1. hexagonal ordered Si0.5Sn0.5 (P63mc): MACE-MPA-0 (machine-learned potential) (remark: without LO-TO splitting) maximum zone-center phonon frequency (no LO-TO splitting) 304 1/cm
2. cubic Mg3Y2P4 (P-43m): MACE-MPA-0 (machine-learned potential) (remark: without LO-TO splitting) maximum zone-center phonon frequency (no LO-TO splitting) 342 1/cm
3. La2LuNbO7 (Ama2): MACE-MPA-0 (machine-learned potential) Hill-averaged shear modulus GH 67.77 GPa, polycrystalline Young's modulus (Hill) 169.4 GPa, Hill-averaged Poisson ratio 0.250, longitudinal wave speed cL in a polycrystal 5.456 km/s, aggregate shear-wave velocity VS 3.150 km/s, ΘD (elastic) 426.6 K
4. NaScTi2O6 (P4/mmm): DFT (PBEsol) computed energy gap 1.40 eV
5. rhombohedral AgIn (R-3m), ε_biax = +1% in the (0001) plane: DFT-LDA density of states N(E) averaged over approximately EF ± 0.2 eV 0.346 states/eV per atom, average Fermi velocity 11.94 10⁵ m/s
6. rhombohedral Ti2CSi (R-3m): DFT (PBEsol) ΔHf -0.79 eV per atom
7. rhombohedral TaCoAl10 (R-3), ε_biax = -1.6% in the (0001) plane: EAM (force field) (remark: doubtful: it relaxed to a cell whose proportions differ from the given one's by over 8%) strain energy per atom 4.875 meV/atom, mean in-plane stress σ∥ (positive = tensile) -3.105 GPa
8. Ag2Cu3InSn2 (Pm), -2% biaxial strain in the (100) plane: DFT (PBE) V/N 18.4 Å^3/atom
9. orthorhombic strontium fluoride (Pnma): DFT-LDA electron band mass 0.47 m_0
10. tetragonal WRu (P4/mmm): PET-MAD-S 1.6 (machine-learned potential) lowest q = 0 optical phonon frequency ν_opt (minus sign if imaginary) 125.9 1/cm
11. tetragonal ordered Al0.2Sc0.8N (I4/m), uniaxial strain ∥ [001]: +1.5%: PET-MAD-S 1.6 (machine-learned potential) V/N 10.8 Å^3/atom
12. monoclinic InGaO3, uniaxial strain ∥ [010]: -1.5%: PET-OMAD-S (machine-learned potential) V/N 12.3 Å^3/atom; vs expt.: unstrained InGaO3 (P63/mmc): volume 11.42 Å³/atom (diffraction)